DFT results

Sn (P2/m, No. 10) / r²SCAN / net spin moment: 0.00 Bohr magnetons per atom
Cs₂Ti₃Te₆ (P3̄1m, No. 162) / r²SCAN / V/N: 35.0 A^3/atom
BiInO3 (Pna21) / r2SCAN+rVV10 / net spin moment: 0.00 Bohr magnetons per atom
Tm₃S₄ (Pm3̄m, No. 221) / PBE / V/N: 22.5 A^3/atom
K2LiScH6 (Fm-3m) / r²SCAN / net spin moment: 0.00 Bohr magnetons per atom
CeVB₄ (P6/mmm, No. 191) / r²SCAN / ρ: 6.59 g cm⁻³ / energy relative to competing phases: 33 meV/atom / cohesive energy of the solid: 6.26 eV atom⁻¹ / D(EF): 0.57 per eV per atom
BiIrS₃ (Pnma, No. 62) / HSE06 / calculated E_gap: 1.08 eV
Cd₃SiO₅ (P4/nmm, No. 129) / HSE06 / calculated minimum direct band gap: 2.52 eV
Li₄Mg₂AlSi (R3̄m, No. 166) / HSE06 / net spin moment: 0.00 Bohr magnetons per atom
LiNi₂FeO₄ (I4/mmm, No. 139) / r²SCAN / net spin moment: 0.00 Bohr magnetons per atom
Zn3MnO4 (P3m1) / HSE06+D3 / highest magnetic moment on any atom: 3.94 Bohr magnetons / saturation magnetic polarisation Js: 0.00 T / energy change from FM to the most stable non-FM ordering: -152 meV per magnetic atom
TiSi (P4/mmm, No. 123) / r²SCAN / ρ: 4.41 g cm⁻³ / cohesive energy of the solid: 5.20 eV atom⁻¹ / D(EF): 0.481 per eV per atom [experimental value: TiSi (orthorhombic, Pnma): density 4.34 g/cm³ (printed as specific gravity)]
NaCuFe₂O₄ (P3̄m1, No. 164) / r2SCAN+U / calculated minimum direct band gap: 1.03 eV
CoAl(BO₃)₂ (R3̄, No. 148) / r2SCAN+U / ρ: 4.28 g cm⁻³ / energy relative to competing phases: 29 meV/atom
FeWN2 (P63/mmc) / HSE06 / calculated minimum direct band gap: 1.53 eV
Cs2PtC2 (P-3m1) / r²SCAN / calculated E_gap: 1.37 eV
P₄O₆S₂ (C2/c, No. 15) / r2SCAN+D4 / E_form: -1.47 eV atom⁻¹
Cr₂OsO₆ (P4₂/mnm, No. 136) / r2SCAN+U / ρ: 7.12 g cm⁻³ / D(EF): 0.242 per eV per atom
K₃In₇Cl₁₀ (P1, No. 1) / r2SCAN+rVV10 / net spin moment: 0.00 Bohr magnetons per atom
CsNb2Cl7 (Fdd2) / r2SCAN+rVV10 / maximum altermagnetic splitting ΔE_max: 0.16 eV / mean altermagnetic band splitting: 0.031 eV / stabilization energy of the best altermagnetic state over the best non-altermagnetic state: 0.0 meV per magnetic atom
NaMnZnSb₂ (P3m1, No. 156) / r²SCAN / E_form: -0.29 eV atom⁻¹
BaZrSi3O9 (P-6c2) / r²SCAN / V/N: 14.3 A^3/atom
double perovskite Cs₂BiInBr₆ / HSE06 / calculated E_gap: 1.02 eV
KSnAs (P63mc) / PBE / V/N: 32.7 A^3/atom [experimental value: volume 31.13 Å³/atom (diffraction)]
BaSrI4 (P4/mmm) / HSE06 / calculated minimum direct band gap: 3.96 eV
Hf₅Os₄Ir (P4/mmm, No. 123) / PBE / net spin moment: 0.00 Bohr magnetons per atom
BaFeH₈ (P4/nmm, No. 129) / r²SCAN / ρ: 3.62 g cm⁻³ / energy relative to competing phases: 8 meV/atom / cohesive energy of the solid: 2.78 eV atom⁻¹
Li₂VO₃Cl (P2₁/m, No. 11) / r2SCAN+rVV10 / ρ: 2.69 g cm⁻³ / energy relative to competing phases: 27 meV/atom / cohesive energy of the solid: 4.98 eV atom⁻¹
CsYbI3 (Pnma) / r2SCAN+rVV10 / E_form: -1.79 eV atom⁻¹
CaB₂C₆ (Cmmm, No. 65) / r²SCAN / V/N: 11.5 A^3/atom
BHF₂ (P4₁2₁2, No. 92) / r2SCAN+D4 / ρ: 1.65 g cm⁻³ / energy relative to competing phases: 51 meV/atom
KMo₂Cl₅F₂ (C2, No. 5) / r²SCAN / V/N: 22.4 A^3/atom